tetragonal Al2SeS2 in No. 109 / r2SCAN+rVV10 (remark: without LO-TO splitting) / highest optical phonon frequency at Γ 509 1/cm
monoclinic Nb3NiSi3 in No. 12 / r2SCAN / E_f -0.69 eV per atom
rhombohedral CaCN2 in No. 166 / HSE06 / computed band-gap energy 4.77 eV
Na2Al2Te3S in C2 / r2SCAN+rVV10 / crystallographic density Dx 3.60 g/cm3 / energy above the convex hull of competing phases 16 meV atom⁻¹ / cohesive energy 3.48 eV per atom
cubic Nb11W5 in No. 221 / r2SCAN / bulk modulus B 214 GPa
K2NiF4-type CaNdAlO4 in No. 107 / AMSET (on r2SCAN's bands) / photodiode electron mobility μn 53.5 cm² V⁻¹ s⁻¹ / μp in the photodiode 13.4 cm² V⁻¹ s⁻¹
wurtzite CdSe, temperature: 300, grain: 20 / PBEsol / PBEsol phonon thermal conductivity in the c direction at room temperature from the Boltzmann transport equation 6.98 W m⁻¹ K⁻¹ [observed: thermal conductivity 6.9 W/(m K) (hexagonal, point group 6mm, single crystal, along c, 293 K)]
La2Hf2O7 pyrochlore / r2SCAN+rVV10, at 300 K with vibrations / V(300 K) from r2SCAN with phonon contributions 14.24 Å^3/atom
K3ScNb2O8 in P-3m1 / r2SCAN / net magnetization 0.00 μB per atom
Ca2GaGeN in P21/m / r2SCAN+rVV10 / r2SCAN-BTE κl ∥ a at room temperature 4.27 W m⁻¹ K⁻¹ / κL along b at room temperature (r2SCAN, phonon BTE) 4.94 W m⁻¹ K⁻¹ / κL,c(300 K) from DFT (r2SCAN) + phonon BTE 2.35 W m⁻¹ K⁻¹ / phonon mean free path at 50% cumulative lattice thermal conductivity at room temperature (BTE, r2SCAN) 47.9 nm / average LTC at room temperature excluding isotope scattering, from r2SCAN Boltzmann transport calculations 3.98 W m⁻¹ K⁻¹ / fractional four-phonon contribution to the inverse lifetime of heat-carrying phonons at room temperature from Boltzmann transport theory at the r2SCAN level 4.9 %
alpha-AgGaO2 / HSE06 / κL along a at room temperature (HSE06, BTE) 19.04 W m⁻¹ K⁻¹ / κL along b at room temperature (BTE, HSE06) 19.04 W m⁻¹ K⁻¹ / κL,c (300 K, BTE, HSE06) 28.43 W m⁻¹ K⁻¹ / HSE06 BTE mean free path Λ50 at 50% thermal conductivity accumulation at room temperature 44.5 nm / mean lattice contribution to the thermal conductivity at room temperature with all elements monoisotopic (Boltzmann equation, HSE06) 22.45 W m⁻¹ K⁻¹ / relative contribution of four-phonon processes to the scattering of heat-carrying modes at room temperature, from the Boltzmann transport equation with HSE06 14.2 %
cubic Al3BP4 in No. 215 / r2SCAN / TDDFT absorption depth at 30.4 nm 280.6 nm / TDDFT absorption depth at 58.4 nm 40.9 nm / TDDFT reflectance at 30.4 nm 0.20 % / TDDFT reflectance at 58.4 nm 7.8 %
tetragonal ZrPt6Ga in No. 123 / r2SCAN with the coupling to phonons / γ (r2SCAN) 11.65 mJ/(mol K²)
Sc3MgO in Pm-3m / PBEsol / room-temperature resistivity 24.2 uOhm cm
orthorhombic Zn2TaN3 in No. 36 / HSE06 / computed band-gap energy 3.49 eV [observed: Zn2TaN3 (alloy, P63mc): band gap 2.4 eV (film, UV-Vis absorption)]
hollandite-type MnO2 / PBEsol with ACBN0's U's / ⟨U_p⟩ (ACBN0, most electronegative anion) 5.8 eV